First-principles data

InPt2Ti [P4/mmm], at the lattice parameters of ScPt2In | HSE (remark: without LO-TO splitting) | ω_max(Γ) 255 cm^-1
γ'-molybdenum monocarbide [P6_3/mmc], 8 GPa | SCAN+rVV10 | electronic density of states near the Fermi level (within about 0.2 eV) 0.317 states/eV per atom
AgCa [Cmcm] | HSE (remark: without LO-TO splitting) | ω_max(Γ) 167 cm^-1
TlCdKCl6 [P312] | DFT-LDA (remark: doubtful: it relaxed to a cell whose proportions differ from the given one's by over 8%) | cell volume per atom 27.6 A^3/atom
Ga2Ag2SSe3 [C2] | HSE (remark: without LO-TO splitting) | ω_max(Γ) 340 cm^-1
ZrZn2O4 [Imma] | r²SCAN (remark: doubtful: two programs disagree under PBEsol) | orientation-averaged phonon thermal conductivity at 300 K 4.957 W m-1 K-1 | directionally averaged lattice thermal conductivity at 300 K without isotope scattering 5.003 W m-1 K-1
Y2CF2 [P-3m1] | GGA-PBEsol (remark: without LO-TO splitting) | ω_max(Γ) 546 cm^-1
krypton dichloride (KrCl2) [P4_2/mnm] | HSE | theoretical minimum direct energy gap 4.593 eV
ordered MgS0.5Se0.5 [P-4m2], +0.5% biaxial strain parallel to (100) | GGA-PBEsol | min. optical phonon freq. at Γ (imag. as negative) 96.50 cm^-1 | orientation-averaged phonon thermal conductivity at 300 K 15.33 W m-1 K-1 | lattice thermal conductivity perpendicular to the c axis at 300 K 16.55 W m-1 K-1 | lattice thermal conductivity parallel to c (300 K) 12.90 W m-1 K-1 | directionally averaged lattice thermal conductivity at 300 K without isotope scattering 16.25 W m-1 K-1
Ni2RhTa [I-4m2] | GGA-PBEsol | ρ_calc 13.00 g/cm^3 | mean NN distance 2.615 Å | unit cell dimension a 3.698 Å | lattice constant c 7.496 Å | average distance from the Ni site to its 12 nearest neighbors 2.627 Å
PbCaSSe [R3m] | DFT-LDA | theoretical minimum direct energy gap 1.399 eV
AlMoNb2 [P4_2/mmc] | PET-OMAD-S (machine-learned potential) | single-crystal elastic constant C44 62.03 GPa | VRH Poisson's ratio 0.307 | polycrystalline longitudinal sound velocity 5.766 km/s | polycrystalline transverse sound velocity 3.042 km/s | θ_D^el 400.0 K
NiAl [P213] | HSE | cell volume per atom 12.0 A^3/atom; vs experiment: NiAl (Pm-3m): volume 11.96 Å³/atom (diffraction)
Al2GaScN4 [Cmmm], +2% biaxial strain parallel to (100) | GGA-PBEsol | strain energy E_s 12.33 meV per atom | mean biaxial stress (tension positive) 10.43 GPa
WAlInO6 [P-31c], +1% biaxial strain parallel to (0001) | SCAN+rVV10 | strain energy E_s 2.608 meV per atom | mean biaxial stress (tension positive) 3.684 GPa
Sn3Cd5Se8 [R-3m], +3% biaxial strain parallel to (0001) | r²SCAN+SOC | electronic density of states near the Fermi level (within about 0.4 eV) 0.139 states/eV per atom
PbMnO3 [R-3] | vdW-DF-cx | net spin moment 0.00 μB per atom
Tl3Ga3SeS2Te3 [P1], at 3 GPa | r²SCAN+D3(BJ) | min. optical phonon freq. at Γ (imag. as negative) 35.05 cm^-1
ZrHfCa2O6 [C2/m] | DFT-LDA | CBM effective mass 0.71 m_e
Zn2MgS3 [P31m] | GW (G0W0@r²SCAN) | theoretical electronic band gap 4.05 eV
Zn3AuAl2 [R-3m] | r²SCAN | electronic density of states near the Fermi level (within about 0.2 eV) 0.318 states/eV per atom | direction-averaged Drude plasma frequency 8.812 eV | ab-plane unscreened plasma frequency 8.645 eV | intraband plasma frequency ω_p (E ∥ c) 9.135 eV | product of resistivity and electron mean free path, averaged over directions 8.060 10⁻¹⁶ Ω m² | basal-plane ρλ 8.490 10⁻¹⁶ Ω m²
ZrGe2O6 [P-31m], sheared by +6.75% between the [11-20] and [0001] axes | r²SCAN | mean NN distance 1.893 Å | shortest Zr–neighbor distance in the first coordination shell 2.052 Å | longest Zr bond length in the first coordination shell 2.171 Å
Sc2Se2O6ClF [Pm] | r²SCAN | ⟨ε_∞⟩ 3.201 | directionally averaged long-wavelength refractive index 1.789
Hg2MgO3 [P3m1] | r²SCAN | E_f -1.07 eV atom⁻¹
Ga4InIrY [P4/mmm] | GGA-PBEsol | min. optical phonon freq. at Γ (imag. as negative) 86.00 cm^-1 | phonon-induced electrical resistivity parallel to the basal plane at 300 K 15.28 uOhm cm | phonon-limited resistivity along the c axis at 300 K 21.89 uOhm cm | electron-phonon coupling constant λ 0.340 | electron mean free path at 300 K 10.55 nm
LaPtZnAl2 [I4mm] | r²SCAN | cell volume per atom 19.8 A^3/atom
ZnSrLiF6 [P312], +1.5% biaxial strain in (0001), no Poisson relaxation | GGA-PBEsol | min. optical phonon freq. at Γ (imag. as negative) 85.03 cm^-1
HfSn2GeO8 [P2/m] | GGA-PBEsol | E_f -2.21 eV atom⁻¹
Pt4Zr3As4 [I-42m] | GGA-PBEsol | θ_D^el 252.5 K
InAl4N3As2 [R3m] | HSE | theoretical electronic band gap 0.00 eV
MgSc2Se4 [R3m] | GGA-PBEsol | cell volume per atom 25.7 A^3/atom
InLu3C2F4 [Cm] | GGA-PBEsol (remark: doubtful: two programs disagree under PBEsol) | cell volume per atom 13.7 A^3/atom